Sc3MgIn(100) slab (Cmcm) / r2SCAN+rVV10 / surface energy σ 1.33 J/m2
K2SnTe2 (Cmc21) / r2SCAN+rVV10 / mean atomic volume 38.0 Å³ per atom
Hf9W4B (P63/mmc) / r2SCAN / bulk modulus K 160 GPa
Cr2Rh2C (R-3m) / r2SCAN / magnetic moment 0.00 μB/atom
zincblende CdS (F-43m) / r2SCAN / formation energy -0.81 eV per atom; vs measured: formation enthalpy -147.6 kJ/mol (powder, 298 K, oxide melt drop solution calorimetry)
Nb3Ni3Ga2 (Cmcm) / r2SCAN / rigidity modulus 54 GPa / Young's modulus E 147 GPa
K2LiTa6O12(PO4)3 (P1) / r2SCAN / energy of the self-trapped electron level below the conduction band edge 1.09 eV / EST (electron) 0.18 eV
MnPt2Al4 (P4/mmm) / r2SCAN / mean atomic volume 15.4 Å³ per atom
ThHfN2 (R-3m) / r2SCAN / mean atomic volume 14.1 Å³ per atom
BiCdO3 (R3) / r2SCAN+rVV10 / formation energy -1.21 eV per atom
Cd2OTe (I-42d) / HSE06 / calculated Eg 0.44 eV
Ca2BeAsP (Cmc21) / r2SCAN+rVV10 / formation energy -1.10 eV per atom
LaVO4(010) slab (P21/c) / r2SCAN / surface energy σ 0.61 J/m2
marcasite LiO2 (Pnnm) / r2SCAN / mean atomic volume 8.9 Å³ per atom; vs measured: volume 9.61 Å³/atom (diffraction)
HgBeS2 (I-42d), start: HSE06 / G0W0 from HSE06 / minimum direct energy gap Eg from HSE06-based G₀W₀ 3.15 eV / difference between the lowest direct and fundamental band gaps (E_dir − Eg) from G₀W₀ on top of HSE06 0.00 eV
PdV2O6 (P-1), (111) surface / r2SCAN / surface energy σ 0.56 J/m2